manganese metasilicate (P2<sub>1</sub>/c, No. 14) by GGA-PBEsol => bulk modulus 80 GPa; vs experiment: bulk modulus 102 GPa (clinopyroxene P21/c)
titanium aluminum carbide 312 MAX phase by r²SCAN => bulk modulus 168 GPa; vs experiment: bulk modulus 156 GPa (MAX phase)
manganese tetraboride (P2<sub>1</sub>/c, No. 14) by r2SCAN+D3 => bulk modulus 286 GPa; vs experiment: bulk modulus 254 GPa (monoclinic, Peierls-distorted, synchrotron powder X-ray diffraction in diamond anvil cell)
zinc aluminate spinel by HSE06+D3 => bulk modulus 221 GPa; vs experiment: bulk modulus 209 GPa (gahnite, single crystal, adiabatic, natural crystal, ultrasonic)
Ti<sub>3</sub>GeC<sub>2</sub> MAX phase by r2SCAN+D4 => bulk modulus 191 GPa; vs experiment: bulk modulus 169 GPa (sound velocities)
CuSiO3·H2O (R-3) by PBEsol, Reuss's bound at 300 K, on the crystal relaxed again in that => bulk modulus 91 GPa
rock-salt SnTe (Fm-3m) by BEEF-vdW => bulk modulus 37 GPa; vs experiment: bulk modulus 45.7 GPa (cubic, single crystal, 80 K, from single-crystal elastic constants)
YbAgGe (P-62m, No. 189) by AM05 => bulk modulus 78 GPa
L12 ZrRh<sub>3</sub> (Pm-3m, No. 221) by HSEsol => bulk modulus 257 GPa
diamond-cubic germanium by r2SCAN+rVV10 => bulk modulus 74 GPa; vs experiment: bulk modulus 77 GPa (experimental reference value)
smithsonite (ZnCO3) (R-3c) by r²SCAN => bulk modulus 136 GPa; vs experiment: bulk modulus 124 GPa (compression equation of state)
stibnite antimony sulfide by rVV10 => bulk modulus 31 GPa; vs experiment: bulk modulus 26.9 GPa (pressure-volume equation of state)